| crystal | symmetry | system | expt. | method | remark | result |
|---|---|---|---|---|---|---|
| tetragonal Ta4NiB | P4/mcc, no. 124 | (211)-oriented surface, non-spin-polarized | - | r²SCAN | - | vacuum work function 4.48 eV |
| CsSn2Br5 | I4/mcm | - | - | r²SCAN+rVV10 | - | formation energy -1.18 eV/atom |
| BeB2C2 | Pmmn | start: r²SCAN | - | GW (G0W0 from r²SCAN) | - | theoretical band gap 1.34 eV |
| chalcopyrite zinc germanium phosphide | - | (102)-oriented surface | - | r²SCAN | - | surface energy σ 0.93 J/m2 |
| tetragonal GdFeSi | P4/nmm, no. 129 | - | saturation moment per atom 2.37 μB (PbFCl type) | r²SCAN | - | magnetization M 2.57 μB/atom |
| Ta8Os | R-3 | - | - | r²SCAN | 66% if the elements aren't told apart | fraction of the Wulff shape covered by the predominant {hkl} family 34 % |
| Mo2Ga2C | P63/mmc | - | band gap 0 eV (metallic, no gap) | r²SCAN | - | theoretical band gap 0.00 eV |
| Cu15Mg8MnO32 | C2/m | - | - | r²SCAN+U | the magnetic order is undecided | magnetization M 0.07 μB/atom |
| orthorhombic TaNb | Cmmm, no. 65 | (100)-oriented surface | - | r²SCAN | on (100), next to Nb and Ta | r2SCAN dissociative adsorption energy of CH4 (adjacent fragments) -0.62 eV |
| CuAgAu2 | P4/mmm | - | - | r²SCAN | - | theoretical band gap 0.00 eV |
| La3Pt2Cu | Pnma | - | - | r²SCAN | - | theoretical band gap 0.00 eV |
| fayalite (iron orthosilicate) | - | - | density 4.392 g/cm³ (fayalite, 298 K) | HSE06 | - | theoretical direct band gap 3.21 eV; ρ_calc 4.40 g/cm3; energy above the convex hull of competing phases -30 meV per atom |
| Sr16V7WO32 | P4/mmm | - | - | r²SCAN+U | - | elastic shear modulus 74 GPa; modulus of elasticity in tension 188 GPa |
| TlZnPO4 | P21 | - | - | HSE06 | - | magnetization M 0.00 μB/atom |
| cubic La3SbI3 | I4_132, no. 214 | (210)-oriented surface | - | r²SCAN | - | surface energy σ 0.44 J/m2 |
| monoclinic strontium nickel tungstate | P2_1/c, no. 14 | - | - | r²SCAN+U | - | formation energy -2.63 eV/atom |
| InGa7Al24N32 | Cm | (100) surface | - | r²SCAN | - | surface energy σ 2.14 J/m2 |
| monoclinic Cu2Mn3O8 | C2/m, no. 12 | - | - | HSE06 | - | theoretical band gap 2.53 eV |
| Ba2V3O9 | P21 | - | - | r²SCAN+U | - | magnetization M 0.00 μB/atom |
| monoclinic Cu2CoSiO5 | C2/m, no. 12 | - | - | r²SCAN+U | - | formation energy -1.67 eV/atom |
| double perovskite barium magnesium tungstate | - | - | - | r²SCAN | - | separation between the self-trapped electron level and the bottom of the conduction band 1.26 eV; energy gain on self-trapping of an excess electron 0.35 eV; self-trapping energy E_ST of an electron polaron on a metal or metalloid atom 0.35 eV |
| orthorhombic Sc6Ni2In | Immm, no. 71 | - | - | r²SCAN | - | formation energy -0.39 eV/atom |
| orthorhombic Y3GaO | Cmcm, no. 63 | (010)-oriented surface | - | r²SCAN | on (010), next to Y | r2SCAN dissociative adsorption energy of H2 (adjacent fragments) -2.17 eV |
| rhombohedral ZnNiGe2O6 | R3, no. 146 | - | - | HSE06 | - | maximum on-site magnetic moment 1.72 μ_B; magnetisation μ_0M 0.00 T; magnetic energy difference ΔE = E_other − E_FM (lowest-energy other order) -2 meV per magnetic atom |
| tetragonal CeSbSe | P4/nmm, no. 129 | - | - | r²SCAN+rVV10 | - | elongation of the equilibrium morphology 1; flatness of the Wulff polyhedron 1.067; fraction of the Wulff shape covered by the predominant {hkl} family 36 %; Wulff-averaged surface energy 0.77 J/m2; E_form (5 nm NP) -1.489 eV/atom; equilibrium morphology sphericity 0.94 |
| Y3Pt4Ge6 | P21/m | (014) surface | - | r²SCAN | on (014), with the saddle 0.13 eV below the gas | E_a(H2(g) dissociative adsorption, r2SCAN) 0 eV |
| TaNi2Te2 | Pnma | - | - | r²SCAN+rVV10 | - | ρ_calc 9.27 g/cm3; energy above the convex hull of competing phases 4 meV per atom; atomization energy per atom 4.98 eV/atom; Fermi-level density of states 0.47 per eV per atom |
| rhombohedral Sb2AsSe2 | R-3m, no. 166 | - | - | r²SCAN+D4 | - | elastic shear modulus 12 GPa; modulus of elasticity in tension 33 GPa |
| η-manganese(II) nitride | I4/mmm, no. 139 | (001)-oriented surface | - | r²SCAN | - | E_ad (intact H2O, r2SCAN) -0.47 eV |
| tetragonal Th2Al | I4/mcm, no. 140 | (112)-oriented surface | - | r²SCAN | - | surface energy σ 1.30 J/m2 |
| double perovskite Cs2NaInBr6 | - | - | - | r²SCAN+rVV10 | - | cell volume per atom 33.7 A^3/atom |
| hexagonal Sc5Si3 | P6_3/mcm, no. 193 | (0001)-oriented surface | - | r²SCAN | - | vacuum work function 2.66 eV |